## AlCuIr [Imma, no. 74]
DFT-LDA results
DOS within ~0.2 eV of EF: 0.540 states/eV per atom

## RuSe4 [C2/m, no. 12]
DFT (PBEsol) results
DOS within ~0.2 eV of EF: 0.301 states/eV per atom

## 4H-elemental silver
OFR2 results
volume per atom: 16.8 Å³ per atom
observed: volume 18.04 Å³/atom (diffraction)

## chalcopyrite cadmium tin diarsenide [I-42d, no. 122], +2% [100] uniaxial strain
r2SCAN meta-GGA results
length of lattice vector c: 11.94 Å
ρ: 5.539 g/cm³
nearest-neighbor distance averaged over all atoms: 2.638 Å
min. Cd–1NN distance: 2.667 Å
first-shell Cd bond distance (max.): 2.667 Å
mean strain normal to the load axis: -0.708 %
observed: unstrained CdSnAs2 (chalcopyrite, I-42d): a = 6.084, c = 11.916 Å, density 5.72 g/cm³

## Sn3RuY3Ge2 [P-62m, no. 189], +0.75% [1-100] uniaxial strain
PET-OMat-S (machine-learned potential) results
volume per atom: 22.7 Å³ per atom

## ordered Ta0.5Nb0.5As [Imm2, no. 44], +1.2% (001) biaxial strain
PET-OMat-S (machine-learned potential) results
E_strained − E_unstrained: 4.838 meV per atom
avg. in-plane stress (+ = tension): 3.607 GPa

## Ga6InN5As2 [R3m, no. 160]
DFT (PBEsol) results
formation energy from the elements: -0.29 eV/atom

## PdPtMoSi3 [P4mm, no. 99], external pressure of 20 GPa
rSCAN results
calculated band gap: 0.00 eV

## RuLiO3 [R-3, no. 148]
SevenNet-l3i5 (machine-learned potential) results
remark: without LO-TO splitting
top zone-centre optical mode: 528 cm^-1

## NiCo2Fe9 [P4/mmm, no. 123]
r2SCAN meta-GGA results
speed of sound (longitudinal, polycrystalline): 6.266 km s⁻¹
transverse wave speed cT in a polycrystalline solid: 3.506 km s⁻¹
Debye temperature (elastic): 514.5 K

## In3Ca7O2 [Cmmm, no. 65], external pressure of 1.5 GPa
MACE-MPA-0 (machine-learned potential) results
volume per atom: 23.6 Å³ per atom

## ZrO2 (zirconium oxide) [P3121, no. 152]
DFT (PBEsol) results
volume per atom: 25.1 Å³ per atom
observed: ZrO2 (P21/c): volume 11.70 Å³/atom (diffraction)

## La8As4Sb3P [I4/mmm, no. 139], +3% [001] uniaxial strain
SOGGA results
volume per atom: 30.5 Å³ per atom

## F (elemental fluorine) [I4/mmm, no. 139]
r2SCAN+rVV10 results
remark: doubtful
length of lattice vector c: 5.371 Å

## C18H10Br2N2O4 [P21/c, no. 14], external pressure of 0.5 GPa
r2SCAN+D3(BJ) results
remark: doubtful: the cell's symmetry or starting geometry may have kept it from a lower structure
min. O–1NN distance: 1.234 Å
first-shell O bond distance (max.): 1.255 Å

## AlIn2NAs2 [P-3m1, no. 164]
DFT-LDA results
DOS within ~0.2 eV of EF: 0.359 states/eV per atom